Calculated properties

formula, symmetry, case, functional, remark, atomic volume [A^3/atom], measured
monoclinic CuCl3, "C2/m, monoclinic", uniaxially strained by -2.4% along [001], r2SCAN+D4, -, 21.5, -
BeGeSb2, I-42d, -, optPBE-vdW, -, 26.3, -
tetragonal BaYSb, "P4/nmm, tetragonal", -, r2SCAN meta-GGA, -, 36.6, -
WN, Pm-3m, -2% biaxial strain in the (001) plane, OFR2, -, 11.1, unstrained WN (P-6m2): volume = 10.23 Å³/atom (diffraction)
rhombohedral InAlS3, "R3c, rhombohedral", uniaxially strained by -3% along [0001], PET-OMat-S (machine-learned potential), -, 19.6, -
trigonal LiInS2, "P3m1, trigonal", -, DFT (PBEsol), -, 20.1, LiInS2 (Pna21): volume = 22.43 Å³/atom (diffraction)
tetragonal NbTiN, "P4/nmm, tetragonal", -, r2SCAN+SOC, -, 13.0, -
tetragonal ordered Sn0.75Ge0.25, "P-4m2, tetragonal", -, SOGGA, -, 31.3, -
Sr6Mg3Zn2Cu, Cmmm, -, DFT (PBEsol), -, 30.9, -
V2WMo, Fm-3m, -, HSEsol, -, 13.9, -
Ge2STe, Cm, +1% biaxial strain in the (100) plane, SevenNet-l3i5 (machine-learned potential), doubtful: it relaxed to a cell whose proportions differ from the given one's by over 8%, 25.2, -
HfNF, R-3m, -, DFT (PBEsol), -, 11.4, -